DFT results

Calculations on ZnIn4N4S (R3m) ((0001)-plane biaxial strain: -2%) with DFT (r2SCAN) yield a cell parameter a of 3.505 angstrom, a lattice constant c of 44.74 angstrom, a mass per unit volume of 6.414 g/cm3, an average nearest-neighbour interatomic distance of 2.119 angstrom, a shortest N nearest-neighbour distance of 1.936 angstrom and a distance from nitrogen to the furthest atom in its first coordination sphere of 2.186 angstrom.
In experiments on GaNbO4 (C2/m), a = 12.66, b = 3.792, c = 6.615 Å (diffraction, on the paper's own axes). With hybrid DFT (HSE06), we obtain for gallium orthoniobate (GaNbO4) (C2/m) ((010)-plane biaxial strain: +4.5%) a cell parameter a of 13.04 angstrom, a unit-cell edge length b of 3.648 angstrom, a lattice constant c of 6.902 angstrom, a mass per unit volume of 4.814 g/cm3, an average nearest-neighbour interatomic distance of 1.875 angstrom and a shortest Ga nearest-neighbour distance of 1.926 angstrom.
Calculations on CdHgS2 (P3m1) ((0001)-plane biaxial strain: +2.4%) with DFT (PBEsol) yield a cell parameter a of 4.250 angstrom, a lattice constant c of 6.600 angstrom, a mass per unit volume of 6.067 g/cm3, an average nearest-neighbour interatomic distance of 2.557 angstrom, a shortest S nearest-neighbour distance of 2.552 angstrom and a distance from sulfur to the furthest atom in its first coordination sphere of 2.573 angstrom.
Experiment gives LuNiSb (F-43m) at ambient pressure a = 6.219 Å (diffraction). With DFT (PBEsol), we obtain for half-Heusler LuNiSb (F-43m) (under 4 GPa pressure) a cell parameter a of 6.113 angstrom, a mass per unit volume of 10.33 g/cm3, an average nearest-neighbour interatomic distance of 2.647 angstrom, a shortest Lu nearest-neighbour distance of 2.647 angstrom, a distance from lutetium to the furthest atom in its first coordination sphere of 2.647 angstrom and a relative volume change of -3.387 %.
With DFT (r2SCAN), we obtain for MgZn4SeTe4 (R3m) (at 2 GPa) a cell parameter a of 4.249 angstrom, a lattice constant c of 52.37 angstrom, a mass per unit volume of 5.324 g/cm3, an average nearest-neighbour interatomic distance of 2.574 angstrom, a shortest Te nearest-neighbour distance of 2.607 angstrom and a distance from tellurium to the furthest atom in its first coordination sphere of 2.754 angstrom.
Calculations on Ga3AlAsSb3 (Pmm2) with hybrid DFT (HSE06) yield a cell parameter a of 4.265 angstrom, a unit-cell edge length b of 8.539 angstrom, a lattice constant c of 6.013 angstrom, a mass per unit volume of 5.129 g/cm3, an average nearest-neighbour interatomic distance of 2.566 angstrom and an average bond length from Sb to its 4 closest atoms of 2.647 angstrom.
Calculations on CaRhNiSi2 (I-4m2) ([110] axis strained uniaxially by +2.4%) with DFT (r2SCAN) yield a cell parameter a of 4.025 angstrom, a lattice constant c of 9.882 angstrom, a mass per unit volume of 5.352 g/cm3, an average nearest-neighbour interatomic distance of 2.496 angstrom, a shortest Ni nearest-neighbour distance of 2.353 angstrom and a distance from nickel to the furthest atom in its first coordination sphere of 2.353 angstrom.
Calculations on YAlN2 (P3m1) (-1.5% uniaxial strain along [1-100]) with DFT (r2SCAN) yield a cell parameter a of 3.429 angstrom, a lattice constant c of 5.510 angstrom, a mass per unit volume of 4.218 g/cm3, an average nearest-neighbour interatomic distance of 1.970 angstrom, a shortest Al nearest-neighbour distance of 1.851 angstrom and a distance from aluminum to the furthest atom in its first coordination sphere of 2.063 angstrom.